First-principles data

C2 Fe2 Sm1 in I4/mmm, No. 139, biaxially strained by +3% in the (100) plane by DFT (PBEsol) => net magnetization 1.09 μ_B/atom
MoAgCl6 in R-3, +2% uniaxial strain along [1-100], other dimensions held by DFT (r2SCAN) => net magnetization 0.12 μ_B/atom
Fe1 Se4 V4 in I4/m, No. 87 by DFT (r2SCAN) (remark: doubtful) => net magnetization 0.01 μ_B/atom
Fe5Pt4Ni in P4/mmm, -0.75% uniaxial strain along [001] by hybrid DFT (HSE06) => net magnetization 1.92 μ_B/atom
As1 Fr1 Mn1 in P4/nmm, No. 129 by SCAN0 => net magnetization 0.00 μ_B/atom
Co3Ni3Pd2 in Pmmm by hybrid DFT (HSE06) => net magnetization 1.18 μ_B/atom
Co7 Cu1 Ni2 in P3m1, No. 156, -3.6% uniaxial deformation along [0001] by MVS => net magnetization 1.40 μ_B/atom
Cl3 Cr1 in Pm-3m, No. 221 by DFT (PBEsol) => net magnetization 0.75 μ_B/atom [experiment: Cl3 Cr1 (R-3): saturation moment per atom = 0.72 μB (in a saturating field, magnetometry)]
Cu1 F6 Zr1 in R-3, No. 148 by rev-vdW-DF2 => net magnetization 0.12 μ_B/atom
Na3 O4 Pu1 in Fmmm, No. 69, biaxially strained by +1.2% in the (001) plane by SOGGA => net magnetization 0.38 μ_B/atom
Ba1 Cr1 S2 in P4/nmm, No. 129, biaxially strained by -3% in the (001) plane by hybrid DFT (HSE06) => net magnetization 1.00 μ_B/atom
HgCoC4N4Se4 in I-4, +1.6% biaxial strain in the (001) plane, other dimensions held by DFT (r2SCAN) (remark: doubtful: it relaxed to a cell whose proportions differ from the given one's by over 8%) => net magnetization 0.21 μ_B/atom
hcp Ni in P6_3/mmc, No. 194, ε_biax = -3% in the (10-10) plane, all other strains zero by DFT (PBEsol) => net magnetization 0.58 μ_B/atom [experiment: unstrained Ni (Fm-3m): saturation moment per atom = 0.606 μB (extrapolated to 0 K)]
Co5 Mo1 Si4 in P4/mmm, No. 123 by DFT (r2SCAN) => net magnetization 0.41 μ_B/atom
Fe1 Ni2 Rh1 in P4/mmm, No. 123 by DFT (LDA) => net magnetization 1.17 μ_B/atom
Co4 Cu1 Mn1 Sn2 in P4/mmm, No. 123, biaxially strained by -0.75% in the (001) plane by DFT (PBEsol) => net magnetization 0.66 μ_B/atom
VTe2 in P63mc by rev-vdW-DF2+SOC => net magnetization 0.26 μ_B/atom
CsScMnI6 in P312, +1.5% biaxial strain in the (0001) plane by DFT (r2SCAN) => net magnetization 0.56 μ_B/atom
Co1 In6 Ni1 Pd4 in I4/mmm, No. 139 by HSEsol => net magnetization 0.15 μ_B/atom
TiCoSn in P-62m by DFT (r2SCAN) => net magnetization 0.19 μ_B/atom [experiment: TiCoSn (C1_b half-Heusler, F-43m): saturation moment per atom = 0.119 μB]
C12H14MnN4O14 in P-1, No. 2, 1.5 GPa by LDA+U => net magnetization 0.11 μ_B/atom
C8H28F6N2O4V2 in P-1, No. 2, 1 GPa by r²SCAN+D3(BJ) => net magnetization 0.04 μ_B/atom
KMnCl3 in Pm-3m by DFT (PBEsol) => net magnetization 0.00 μ_B/atom
Pt2 Pu1 Si2 in P4/nmm, No. 129, ε_biax = +1.5% in the (001) plane, all other strains zero by DFT (PBEsol) (remark: not the ground state) => net magnetization 1.07 μ_B/atom
Al1 Co4 Hf3 in R-3m, No. 166 by DFT (PBEsol) => net magnetization 0.34 μ_B/atom
Au1 Fe1 Y2 in P4/mmm, No. 123, biaxially strained by -1.5% in the (001) plane by hybrid DFT (HSE06) (remark: doubtful) => net magnetization 0.50 μ_B/atom
Pt2Cu2Mn in R-3m, on the lattice of Pt2Cu2Al by r²SCAN+rVV10 => net magnetization 0.80 μ_B/atom
Co2 Fe1 Ru1 Y4 in Pm, No. 6, ε_biax = +1.5% in the (010) plane, all other strains zero by hybrid DFT (HSE06) (remark: doubtful: the cell isn't fully relaxed) => net magnetization 0.60 μ_B/atom
D019 Fe3Ga in P6_3/mmc, No. 194, -2% uniaxial deformation along [0001] by DFT (PBEsol) => net magnetization 1.54 μ_B/atom
Cr1 P2 Se6 in R3, No. 146, biaxially strained by +3% in the (0001) plane by DFT (LDA) => net magnetization 0.22 μ_B/atom
MnIrPt6 in I4/mmm by hybrid DFT (HSE06) => net magnetization 0.00 μ_B/atom
Al1 Co2 Ga1 Pd2 Ti2 in P-4m2, No. 115, lattice parameters set to Mn2Co2Pd2GaAl values by AM05 => net magnetization 0.04 μ_B/atom